SrOBr [#12] by DFT-LDA => computed band gap 2.8 eV
ordered InP0.2As0.8 [#119] by TPSSh => computed band gap 0.3 eV
Al3BN4 [#160] by PBE0 => computed band gap 5.0 eV
ZrNbGe2As2 [#99] by OFR2 => computed band gap 0.0 eV
ordered In0.25Ga0.5Al0.25As0.5P0.5 [#3] by DFT (PBEsol) => computed band gap 0.9 eV
Sn7C [Pmm2], +0.75% uniaxial strain along [001] by MVS => computed band gap 0.0 eV
ordered Mo0.25W0.75O2 [#221] by DFT (PBEsol) => computed band gap 0.0 eV
InTe [#166], biaxially strained by -1.6% in the (0001) plane by r2SCAN+rVV10 => computed band gap 0.7 eV [measured: unstrained InTe (tetragonal TlSe-type, I4/mcm): band gap = 0.4 eV (77 K, scanning tunnelling spectroscopy)]
AlCd2NaS4 [#121], fixed NaMg2AlS4 cell by HSE06 hybrid DFT => computed band gap 3.3 eV
Ti3O [#63] by HSE06 hybrid DFT => computed band gap 0.0 eV
luzonite-type In0.25Ga0.75N by DFT-LDA => computed band gap 1.1 eV [measured: In0.25Ga0.75N (alloy, P63mc): band gap = 2.55 eV (film, 105 nm, 295 K, optical transmission)]
hexagonal ZnTe [#186], biaxially strained by +1.5% in the (10-10) plane by HSEsol => computed band gap 1.9 eV [measured: ZnTe (P63mc): band gap = 2.3 eV (nanostructure, micro-photoluminescence of single nanowires at room temperature)]
Cu3AsTe4 [#121], +2% [100] uniaxial strain by DFT (PBEsol) => computed band gap 0.0 eV
RhTiZr2 [#123] by SOGGA => computed band gap 0.0 eV
HfN [#189] by DFT-LDA => computed band gap 0.0 eV [measured: HfN (Fm-3m): band gap = 0 eV (a metal, no gap)]
MgLiKTe2 [#119] by HSE06 hybrid DFT => computed band gap 3.0 eV